Calculated properties

| compound | space group | case | theory | result | lab value |
|---|---|---|---|---|---|
| tetragonal Nb4Ni4SiGe3 | I4mm, no. 107 | -0.75% uniaxial strain along [110] | optB88-vdW | density of states N(E) averaged over approximately E_F ± 0.4 eV 0.720 states/eV per atom | - |
| SiO2 | Ibam | - | non-SCC DFTB (tight binding) | volume per atom 13 Å3/atom | SiO2 (P3221): volume 12.58 Å³/atom (298 K, diffraction) |